DFT results

orthorhombic Sc₂TiO₅ (space group Cmcm) by AFQMC on the volume (with the RPA's size correction) → AFQMC atomic volume 12.43 Å³ per atom, relative AFQMC correction to the equilibrium volume -0.5 %, AFQMC bulk modulus 166 GPa
orthorhombic ZnAlON (space group Pca2₁) by AFQMC on the volume (with the RPA's size correction) → AFQMC atomic volume 11.13 Å³ per atom, relative AFQMC correction to the equilibrium volume 1.1 %, AFQMC bulk modulus 185.9 GPa
trigonal KAg₂Cl₃ (space group P3̄m1) by AFQMC on the volume (with the RPA's size correction) → AFQMC atomic volume 23.53 Å³ per atom, relative AFQMC correction to the equilibrium volume 0.9 %, AFQMC bulk modulus 43.2 GPa
monoclinic Ba₂O(SeO₄) (space group C2/m) by AFQMC on the volume (with the RPA's size correction) → AFQMC atomic volume 18.28 Å³ per atom, relative AFQMC correction to the equilibrium volume -2.2 %, AFQMC bulk modulus 35.5 GPa
rhombohedral YAlCO (space group R3̄m) by AFQMC on the volume (with the RPA's size correction and r2SCAN's curve) → AFQMC atomic volume 13.39 Å³ per atom, AFQMC bulk modulus 163.5 GPa
orthorhombic In₂AlP₃ (space group Imm2) by AFQMC on the volume (with the RPA's size correction) → AFQMC atomic volume 23.50 Å³ per atom, relative AFQMC correction to the equilibrium volume -1.4 %, AFQMC bulk modulus 80.2 GPa
ilmenite sodium metaantimonate (space group R3̄) by AFQMC on the volume (with the RPA's size correction) → AFQMC atomic volume 12.94 Å³ per atom, relative AFQMC correction to the equilibrium volume -0.2 %, AFQMC bulk modulus 75 GPa; vs experiment: volume = 12.92 Å³/atom (diffraction)
hexagonal Li₃OCl (lithium oxide chloride) (space group P6₃/mmc) by AFQMC on the volume (with the RPA's size correction) → AFQMC atomic volume 14.55 Å³ per atom, relative AFQMC correction to the equilibrium volume 0.6 %
LiCaAs (space group Pnma) by AFQMC on the volume (with the RPA's size correction and r2SCAN's curve) → AFQMC atomic volume 20.54 Å³ per atom, AFQMC bulk modulus 40 GPa
defect chalcopyrite zinc gallium telluride (space group I4̄) by AFQMC on the volume (with the RPA's size correction) → AFQMC atomic volume 30.14 Å³ per atom, relative AFQMC correction to the equilibrium volume 0.2 %, AFQMC bulk modulus 38 GPa; vs experiment: ZnGa2Te4 (alloy, I-42m): bulk modulus = 39.8 GPa (295 K, diamond-anvil X-ray diffraction to 12.1 GPa)
CuZn2GaTe4 (space group I-42m) by AFQMC on the volume (with the RPA's size correction) → AFQMC atomic volume 27.70 Å³ per atom, relative AFQMC correction to the equilibrium volume -0.8 %, AFQMC bulk modulus 54 GPa
monoclinic GeSi₂O₆ (space group C2) by AFQMC on the volume (with the RPA's size correction and r2SCAN's curve) → AFQMC atomic volume 12.80 Å³ per atom, AFQMC bulk modulus 41.1 GPa